DFT results

## Lu2O2Te (space group No. 164), -0.5% biaxial strain in the (10-10) plane
PET-OMat-S (machine-learned potential) results
remark: without LO-TO splitting
top zone-centre optical mode: 464 1/cm

## Pt2S2SeTe (space group No. 6), +0.75% shear strain between [010] and [100]
r2SCAN+D3(BJ) results
remark: without LO-TO splitting
top zone-centre optical mode: 307 1/cm

## tetragonal potassium metaniobate, +2% uniaxial strain along [001], other dimensions held
DFT (r2SCAN) results
remark: without LO-TO splitting
top zone-centre optical mode: 650 1/cm
experiment: unstrained KNbO3 (orthorhombic perovskite, Amm2): highest zone-centre phonon 600 cm⁻¹ (ceramic, 300 K, Raman)

## tetragonal silver indium disulfide, +2% uniaxial strain along [100]
DFT-PBEsol results
remark: without LO-TO splitting
top zone-centre optical mode: 311 1/cm

## Au4CaSb2 (space group No. 166)
PET-OMAD-S (machine-learned potential) results
remark: without LO-TO splitting
top zone-centre optical mode: 174 1/cm

## HfZr2PbO8 (space group I-42m), at 7.5 GPa
DFT-PBEsol results
remark: without LO-TO splitting
top zone-centre optical mode: 686 1/cm

## RhAgSe2 (space group No. 166)
hybrid DFT (HSE06) results
remark: without LO-TO splitting
top zone-centre optical mode: 245 1/cm

## Al2Pt3Ca (space group No. 191)
PET-OMat-S (machine-learned potential) results
remark: without LO-TO splitting
top zone-centre optical mode: 381 1/cm

## AlAgAu2 (space group No. 65)
DFT-PBEsol results
remark: without LO-TO splitting
top zone-centre optical mode: 203 1/cm

## InRbCs2F4 (space group No. 10)
vdW-DF2 results
remark: without LO-TO splitting
top zone-centre optical mode: 223 1/cm

## MoBr6 (space group No. 148), at 2 GPa
DFT (LDA) results
remark: without LO-TO splitting
top zone-centre optical mode: 239 1/cm

## rock-salt ScN (space group Fm-3m), +3% biaxial strain in the (110) plane, other dimensions held
DFT (r2SCAN) results
remark: without LO-TO splitting
top zone-centre optical mode: 259 1/cm
experiment: ScN (Fm-3m): highest zone-centre phonon 340.7 cm⁻¹ (film, spectroscopic ellipsometry)